First-principles data

* Mn2Fe3Co5 (space group P4/mmm): AM05 density of states within about 0.2 eV of the Fermi level 1.411 states/eV per atom, spin polarisation near the Fermi level 16.73 %, largest spin moment on one atom 2.138 μB
* powellite (CaMoO$_4$): LDA (remark: doubtful: it includes the strain energy of another functional's geometry) formation energy -3.03 eV per atom; vs experimental value: formation enthalpy -1546 kJ/mol (298 K, Kubaschewski's thermochemical tables)
* BaSbAsO$_6$ (space group P312): HSE06 (remark: doubtful) hole mass (harmonic mean over directions) 2.817 m_e
* Si$_2$H$_2$Cl$_4$ (space group P2$_1$/c): LDA formation energy -1.02 eV per atom
* rock-salt AlN, ε_[110] = -1%, uniaxial: MEAM (force field) energy relative to the unstrained cell 1.465 meV/atom, uniaxial stress, positive in tension -5.532 GPa
* Fe4Pt3Pd (space group C2/m): HISS density of states within about 0.2 eV of the Fermi level 0.234 states/eV per atom, spin polarisation near the Fermi level -21.01 %, largest spin moment on one atom 3.499 μB
* BaHfSe$_3$ (space group Amm2): LDA formation energy -1.59 eV per atom
* Cr$_8$Co$_6$PdPt (space group P2/m): SevenNet-l3i5 (machine-learned potential) (remark: doubtful: it relaxed to a cell whose proportions differ from the given one's by over 8%; without LO-TO splitting) highest zone-center phonon 317 cm⁻¹
* La$_2$PdCuSb$_2$O$_2$ (space group P-4m2): HSE06 density of states within about 0.2 eV of the Fermi level 0.312 states/eV per atom
* YLiO$_2$ (space group P6$_3$/mmc): MACE-MPA-0 (machine-learned potential) lowest optical phonon at the zone centre (negative if imaginary) 16.20 cm⁻¹
* ZnIn2Se4 (space group R3m), +1% biaxial strain in the (0001) plane: rev-vdW-DF2 energy relative to the unstrained cell 1.466 meV/atom, mean in-plane stress, positive in tension 0.917 GPa
* La$_6$YSe$_8$ (space group Fm-3m): r2SCAN lowest optical phonon at the zone centre (negative if imaginary) 66.57 cm⁻¹
* ZnGa$_3$AsTe$_4$ (space group P1): r2SCAN formation energy -0.45 eV per atom
* Pd$_3$CuIn$_2$ (space group P3m1): PBEsol (remark: doubtful) density of states within about 0.2 eV of the Fermi level 0.416 states/eV per atom
* MgLa$_3$N (space group Pmmm): PBEsol bulk modulus 43 GPa
* L12 PtNi3 (space group Pm-3m), spins ferromagnetic: PBEsol lattice constant a 3.599 Å, density 13.22 g/cm³, mean distance to the nearest neighbour 2.545 Å; vs experimental value: PtNi3 (L1_2, Pm-3m): a = 3.65 Å